SG4 predicts that Rb4K2AsP (No. 12) has an atomic volume of 38.9 Å^3/atom. DFT-PBEsol predicts that BaNb2O6 (barium metaniobate) (No. 12) has an atomic volume of 15.5 Å^3/atom. Measurements on BaNb2O6 (P21/c) find a volume of 13.86 Å³/atom (diffraction). DFT-r2SCAN gives Sr2PtIn6 (No. 164) an atomic volume of 26.2 Å^3/atom. PET-OMAD-S (machine-learned potential) predicts that LaYAu8Ag4 (No. 123) has an atomic volume of 19.1 Å^3/atom. PET-OMat-S (machine-learned potential) predicts that B2 TiCo (No. 221) has an atomic volume of 13.3 Å^3/atom. DFT-r2SCAN predicts that In2ScPd3 (No. 123) has an atomic volume of 17.7 Å^3/atom. DFT-PBEsol gives Ta4Re3Ir (No. 47) an atomic volume of 15.9 Å^3/atom. SevenNet-0 (machine-learned potential) predicts that MgSc6Ir5 (Immm) has an atomic volume of 17.6 Å^3/atom. BLYP gives CsLiAg2Br4 (No. 23) an atomic volume of 34.7 Å^3/atom. DFT-PBEsol predicts that Nb6Cr2Sn (No. 44) has an atomic volume of 16.5 Å^3/atom. DFT-r2SCAN gives Nb6Cu7 (R-3m) an atomic volume of 14.4 Å^3/atom. DFT-PBEsol predicts that NbWMo2 (No. 71) has an atomic volume of 15.9 Å^3/atom. r2SCAN+D3(BJ) predicts that TiSe2 (titanium diselenide) (No. 194) has an atomic volume of 21.6 Å^3/atom. Experiment gives TiSe2 (P-3m1) a volume of 21.80 Å³/atom (diffraction). PET-OMat-S (machine-learned potential) predicts that LaNiGe2 (No. 62) has an atomic volume of 19.7 Å^3/atom. HSE03 predicts that phi-AgIn2 has an atomic volume of 22.9 Å^3/atom. Experiment gives it a volume of 22.17 Å³/atom (diffraction). MACE-MPA-0 (machine-learned potential) gives TaRuNiSi3 (No. 8) an atomic volume of 15.5 Å^3/atom. DFT-r2SCAN predicts that Ca3N2 (calcium nitride) (No. 12) has an atomic volume of 17.1 Å^3/atom. BEEF-vdW predicts that K2AcBiTe4 (No. 10) has an atomic volume of 41.0 Å^3/atom. r2SCAN+D3(BJ) gives Sn4S4Te3Se (Pm) an atomic volume of 27.2 Å^3/atom. MS-PBEl predicts that CdAuIn (F-43m) has an atomic volume of 23.0 Å^3/atom. MACE-MPA-0 (machine-learned potential) predicts that Mg2RuSn (No. 194) has an atomic volume of 19.8 Å^3/atom. PET-OMAD-S+D3(BJ) (machine-learned potential) gives Cs2PbCd2Se4 (C2/m) an atomic volume of 29.9 Å^3/atom. DFT-PBEsol predicts that YAgS2 (No. 156) has an atomic volume of 22.3 Å^3/atom. DFT-r2SCAN predicts that Ti4IrAu (No. 123) has an atomic volume of 16.2 Å^3/atom. PET-OMat-S (machine-learned potential) gives In8NAs7 (No. 146) an atomic volume of 25.1 Å^3/atom. DFT-HSE06 predicts that CdAlSbS (No. 160) has an atomic volume of 27.3 Å^3/atom. DFT-r2SCAN predicts that CdSr2Ca2O5 (Cm) has an atomic volume of 15.0 Å^3/atom. DFT-r2SCAN gives MgCu2SiSe3Te (No. 8) an atomic volume of 23.3 Å^3/atom. DFT (LDA) gives tetragonal potassium azide an atomic volume of 14.7 Å^3/atom. Experiment gives it a volume of 16.62 Å³/atom (diffraction). SOGGA11 predicts that Hf2TiSnZn2N2 (No. 38) has an atomic volume of 15.6 Å^3/atom. DFT-r2SCAN predicts that Ca3MgAg2Tl6Al3 (No. 22) has an atomic volume of 25.0 Å^3/atom. DFT-r2SCAN gives YHOS (No. 11) an atomic volume of 15.5 Å^3/atom.